Simulation summary

At the optB88-vdW level, RuLa2C (Immm, #71) shows an atomic volume of 26.2 A^3/atom.
According to AM05, τ-AlMn (P4/mmm, #123) has an atomic volume of 12.7 A^3/atom.
At the DFT-LDA level, Zn2AsN3 (Cmc21) shows an atomic volume of 11.2 A^3/atom.
At the r2SCAN meta-GGA level, AlCaNO (Pmc2_1, #26) shows an atomic volume of 13.3 A^3/atom.
At the r²SCAN+D4 level, Cs6OS2 (P-3m1) shows an atomic volume of 36.3 A^3/atom.
According to MACE-MPA-0 (machine-learned potential), Cs3TaS2Se2 (Fmm2) (+2% biaxial strain in the (001) plane) has an atomic volume of 41.1 A^3/atom.
At the SCAN+rVV10 level, PtPdCa2H8 (C2/m, #12) shows an atomic volume of 10.5 A^3/atom.
At the vdW-DF3-opt2 level, WTa5 (P-3m1, #164) (at 16 GPa) shows an atomic volume of 16.4 A^3/atom.
According to DFT (PBEsol), BiCd2SbO6 (R-3, #148) has an atomic volume of 13.8 A^3/atom.
At the PET-OMat-S (machine-learned potential) level, MoRbSeO6 (P312, #149) shows an atomic volume of 16.4 A^3/atom.
According to MACE-MPA-0 (machine-learned potential), MgO2 (Pa-3) (-1.5% uniaxial strain along [001]) has an atomic volume of 9.8 A^3/atom.
At the DFT-LDA level, PtB (Cmcm, #63) shows an atomic volume of 10.5 A^3/atom. As measured, PtB (P63/mmc) has a volume of 9.91 Å³/atom (diffraction).
According to MS-B86bl, RuNbZrN3 (P6_322, #182) has an atomic volume of 11.0 A^3/atom.
At the MACE-MPA-0 (machine-learned potential) level, GaAgY2 (Amm2, #38) shows an atomic volume of 24.5 A^3/atom.
According to LDA+U, GdSnAl3 (I4mm) has an atomic volume of 21.1 A^3/atom.
At the r2SCAN meta-GGA level, Au3NiMg2 (R-3m, #166) shows an atomic volume of 17.4 A^3/atom.